Simulation summary

MACE-MPA-0 (machine-learned potential) run on InGaNAs in P3m1, uniaxially strained by +1.2% along [11-20] finished: atomic volume = 19.9 Å^3/atom
PBEsol run on α-cristobalite silicon dioxide in P4_12_12, uniaxially strained by +1.2% along [100] finished: min. optical phonon freq. at Γ (imag. as negative) = 41.08 cm⁻¹, ⟨ε∞⟩ = 2.235, zero-frequency electronic refractive index (directional average) = 1.495; vs experiment: unstrained SiO2 (P41212): electronic permittivity = 2.2 (along c); unstrained SiO2 (low (α) cristobalite, P41212): refractive index = 1.48 (at 589 nm, mean index)
PBE run on NbWV2O8 in P2/m, -0.75% uniaxial strain along [100] finished: total magnetic moment per atom = 0.34 μB per atom
optB88-vdW run on CsCl-type AlRu, lattice parameters set to TiRu values finished: B0 = 143 GPa; vs experiment: unstrained AlRu (Pm-3m): bulk modulus = 208 GPa
PBEsol run on NASICON-type RbSn2P3O12, uniaxially strained by -0.8% along [0001] finished: electron effective mass m* = 0.53 mₑ
PBEsol run on Ni2InSb in Pmn2_1, +3.6% shear deformation between [001] and [010] finished: E(ε) − E(0) = 3.708 meV atom⁻¹, shear component of the stress tensor = 1.992 GPa
HSE06@PBE run on MgZnGaAl3O8 in R3m, +1.6% biaxial strain in the (0001) plane finished: calculated E_gap = 5.54 eV
PBE+D3 run on Li2MgSi2O6 in R-3, under 3 GPa pressure finished: calculated min. direct gap = 4.057 eV